DFT results

HSE06 hybrid DFT predicts that O4Si3 (C2) has a calculated smallest direct gap of 4.55 eV.
HSE06 hybrid DFT gives uranyl sulphate (UO2(SO4)) (C2/m) a calculated smallest direct gap of 4.12 eV.
In the lab, SnS (Pnma) shows a band gap of 1.1 eV. In the lab, SnS (alpha-SnS, orthorhombic Pnma) shows a smallest direct gap of 1.39 eV (single crystal, 27 K, spectroscopic ellipsometry). In the lab, SnS (orthorhombic, Pnma) shows a density of 5.08 g/cm³. HSE06+D3 predicts that stannous sulfide (SnS) (Pmn21) has a calculated smallest direct gap of 1.19 eV, a calculated band gap in the presence of spin-orbit coupling of 1.08 eV, a calculated density of 5.07 g cm⁻³ and an energy relative to competing phases of 74 meV/atom.
r2SCAN meta-GGA predicts that Ca5O15Ta4 (P-3m1) has a calculated smallest direct gap of 3.66 eV.
HSE06 hybrid DFT gives BeTe4Zn3 (R3m) a calculated smallest direct gap of 2.68 eV.
HSE06 hybrid DFT gives MnO8SbSi (C2221) a calculated smallest direct gap of 2.02 eV and a calculated band gap in the presence of spin-orbit coupling of 2.02 eV.
r2SCAN+rVV10 predicts that CaMg3ZnO5 (R3m) has a calculated smallest direct gap of 4.18 eV.
HSE06 hybrid DFT predicts that BeTe2Zn (I-42d) has a calculated smallest direct gap of 2.87 eV and a calculated band gap in the presence of spin-orbit coupling of 2.50 eV.
HSE06 hybrid DFT gives Br4CdPb (P212121) a calculated smallest direct gap of 3.80 eV.
HSE06 hybrid DFT gives GdLu7Mo12O48 (P1) a calculated smallest direct gap of 5.52 eV.
HSE06 hybrid DFT predicts that Ac2GaRbSe5 (I4/mcm) has a calculated smallest direct gap of 1.69 eV, a calculated band gap in the presence of spin-orbit coupling of 1.69 eV, a calculated density of 6.17 g cm⁻³ and an energy relative to competing phases of 49 meV/atom.
HSE06 hybrid DFT predicts that BeO9Si4 (Ccc2) has a calculated smallest direct gap of 7.77 eV.
HSE06 hybrid DFT predicts that Al3HO5 (Cc) has a calculated smallest direct gap of 7.91 eV.
HSE06 hybrid DFT predicts that Cu3Rb3S7W2 (P21) has a calculated smallest direct gap of 0.36 eV and a calculated band gap in the presence of spin-orbit coupling of 0.35 eV.
HSE06 hybrid DFT gives Al4Nb3O14 (P-1) a calculated smallest direct gap of 1.92 eV.
HSE06 hybrid DFT gives F6O2RuV (Amm2) a calculated smallest direct gap of 2.59 eV and a calculated band gap in the presence of spin-orbit coupling of 2.55 eV.
As measured, BaTiO3 (Pm-3m) has a band gap of 3.41 eV (thermal gap from high-temperature equilibrium conductivity (above 600 C), conductivity minimum vs PO2) and a density of 6.017 g/cm³ (cubic, above 393 K). HSE06 hybrid DFT predicts that cubic BaTiO3 (Pm-3m) has a calculated smallest direct gap of 3.33 eV, a calculated band gap in the presence of spin-orbit coupling of 3.24 eV, a calculated density of 6.16 g cm⁻³ and an energy relative to competing phases of 12 meV/atom.
r2SCANh gives GaAl4Cr2V5O18 (P-1) a calculated smallest direct gap of 1.89 eV, a calculated density of 4.85 g cm⁻³ and an energy relative to competing phases of 25 meV/atom.
r2SCAN+rVV10 gives Bi6As10O23 (P1) a calculated smallest direct gap of 2.49 eV.
r2SCAN+rVV10 gives SiTe3Y (P21/c) a calculated smallest direct gap of 1.62 eV.
HSE06 hybrid DFT gives Gd3H2N3OSi (Cmc21) a calculated smallest direct gap of 2.57 eV and a calculated band gap in the presence of spin-orbit coupling of 2.46 eV.
r2SCANh predicts that Ra3Si2Te2 (P2/c) has a calculated smallest direct gap of 1.90 eV, a calculated band gap in the presence of spin-orbit coupling of 1.84 eV, a calculated density of 5.29 g cm⁻³ and an energy relative to competing phases of 101 meV/atom.
HSE06 hybrid DFT predicts that HfO6Zr2 (P42/mnm) has a calculated smallest direct gap of 5.43 eV, a calculated density of 6.64 g cm⁻³ and an energy relative to competing phases of 45 meV/atom.
HSE06 hybrid DFT predicts that chalcopyrite CaGeN2 has a calculated smallest direct gap of 4.09 eV, a calculated band gap in the presence of spin-orbit coupling of 4.09 eV, a calculated density of 4.44 g cm⁻³ and an energy relative to competing phases of 9 meV/atom.